When BP (F-43m) is measured, the smallest direct gap is 4.25 eV (film, photo- and electroreflectance).
Task: estimate the GW (G0W0@HSE06) result for BP [P-6m2] (-1% uniaxial strain along [1-100]).
Answer: calculated minimum direct band gap 1.399 eV

Q: What does r2SCAN0 give for MgS2 [Pa-3]?
A: The calculated minimum direct band gap is 4.748 eV.

Task: estimate the hybrid DFT (HSE06) result for B2CO [I-42d] (at 2.5 GPa).
Answer: calculated minimum direct band gap 4.972 eV

Task: estimate the hybrid DFT (HSE06) result for Cd2GeSe4 [I-42m] (ε_biax = +0.8% in the (001) plane).
Answer: calculated minimum direct band gap 2.403 eV

Task: estimate the hybrid DFT (HSE06) result for Cd4SSe2Te [R3m] (ε_biax = -2% in the (10-10) plane).
Answer: calculated minimum direct band gap 0.794 eV, elastic strain energy 5.442 meV/atom and direction-averaged in-plane stress σ_ip (positive for tension) -1.476 GPa

Q: What does QSGW give for Ga3BP4 [P-4m2] (ε_biax = +0.75% in the (001) plane)?
A: The calculated minimum direct band gap is 1.720 eV.

Task: estimate the hybrid DFT (HSE06) result for Rb3TeF [Pm-3m] (ε_biax = +1% in the (001) plane).
Answer: calculated minimum direct band gap 2.881 eV, elastic strain energy 0.878 meV/atom and direction-averaged in-plane stress σ_ip (positive for tension) 0.402 GPa

Q: What does hybrid DFT (HSE06) give for LaNaS2 [R3m]?
A: The calculated minimum direct band gap is 3.688 eV.

Task: estimate the evGW@r2SCAN result for Sr2CAs2BrI [Cm].
Answer: calculated minimum direct band gap 3.000 eV

Q: What does hybrid DFT (HSE06) give for SiGe [Cm] (under 3 GPa pressure)?
A: The calculated minimum direct band gap is 1.511 eV.

Task: estimate the hybrid DFT (HSE06) result for Zr2PtNiGe2 [R3m].
Answer: calculated minimum direct band gap 1.703 eV

Task: estimate the evGW0@PBEsol result for perovskite KZnF3 [Pm-3m] (+3% biaxial strain in the (001) plane).
Answer: calculated minimum direct band gap 9.504 eV

Measurements on unstrained Zn2TiO4 (cubic inverse spinel, Fd-3m) find an optical gap of 3.56 eV (direct Tauc plot, phase assigned within multiphase powder, diffuse reflectance Tauc plot).
Q: What does HSE12s+SOC give for Zn2TiO4 [Imma] (lattice fixed to that of Zn2HfO4)?
A: The calculated minimum direct band gap is 3.988 eV.

Task: estimate the DFT (PBEsol) result for LaScTa2O8 [C2] (ε_biax = -1% in the (100) plane).
Answer: calculated minimum direct band gap 3.742 eV

Q: What does DD-r2SCANH give for ScInAl2N4 [P-4m2] (under 5 GPa pressure)?
A: The calculated minimum direct band gap is 3.802 eV.

Q: What does DD-r2SCANH give for Li2SrTe2 [P-3m1]?
A: The calculated minimum direct band gap is 4.486 eV.

Task: estimate the HSE06+D3 result for BClBrI [P2_1/m].
Answer: calculated minimum direct band gap 4.707 eV

Q: What does QSGW give for TiSiO4 [I-4]?
A: The calculated minimum direct band gap is 9.099 eV.

Measurements on unstrained CaSe (NaCl structure, Fm-3m) find a smallest direct gap of 4.9 eV (2 K, at X).
Q: What does optB88-vdW give for rock-salt CaSe ([111] axis strained uniaxially by +1%)?
A: The calculated minimum direct band gap is 3.192 eV.

Experimentally, unstrained WS2 (3R, R3m) has a smallest direct gap of 2.06 eV (77 K, A exciton transition energy, exciton binding not added).
Task: estimate the DD-RSH-CAM result for 3R-WS2 [R3m] (sheared by +6.75% between the [11-20] and [0001] axes).
Answer: calculated minimum direct band gap 2.479 eV

As measured, FeAsSe (P21/c) has a band gap of 0.6 eV (arsenopyrite type, ceramic, thermal gap, from data at 600-900 K, resistivity versus temperature).
Task: estimate the DD-RSH-CAM result for FeAsSe [P21/c].
Answer: calculated minimum direct band gap 0.924 eV

Q: What does DSH give for LaAlIn2O6 [R-3]?
A: The calculated minimum direct band gap is 5.583 eV.

Task: estimate the DFT (r2SCAN) result for Na2LaScSeS3 [Pm] (ε_biax = +2% in the (010) plane).
Answer: calculated minimum direct band gap 2.247 eV

Task: estimate the CAM-B3LYP result for SnSiO4 [Cmmm].
Answer: calculated minimum direct band gap 7.391 eV